{"compound": "NaCl-type potassium bromide", "system": "geometry optimized at the r²SCAN+rVV10 level", "method": "AFQMC", "remark": "in a supercell of 8 atoms, carried to the infinite crystal by the RPA", "volume [Å³ per atom]": 34.8, "lab value": "volume 35.94 Å³/atom (diffraction)"}
{"compound": "defect chalcopyrite zinc indium telluride", "method": "r2SCAN", "volume [Å³ per atom]": 34.4}
{"compound": "AlB2-type terbium diboride", "method": "PBE+D3", "volume [Å³ per atom]": 12.0, "lab value": "volume 12.20 Å³/atom (diffraction)"}
{"compound": "cubic trivanadium silicide", "method": "SCAN", "volume [Å³ per atom]": 12.7, "lab value": "volume 13.03 Å³/atom (diffraction)"}